First-principles data

scandium aluminate (space group R3c)
functional: PW91
cell volume per atom: 10.0 A^3/atom
lab value: ScAlO3 (Pnma): volume 9.30 Å³/atom (diffraction)

Pt3Zn3Sn2 (space group Pmm2)
functional: r2SCAN
density of states within about 0.4 eV of the Fermi energy: 0.294 states/eV per atom

MoCrSi2 (space group P2_1), (001) face, film 4.7 angstroms in thickness
functional: PBEsol
remark: doubtful: the average over energy may be far from the value at the Fermi level itself, and can even change the other way
density of states within about 0.2 eV of the Fermi energy: 0.853 states/eV per atom

NiFe (space group P2/m), (001) face, film 6.2 angstroms in thickness
functional: PBE
work function φ: 4.81 eV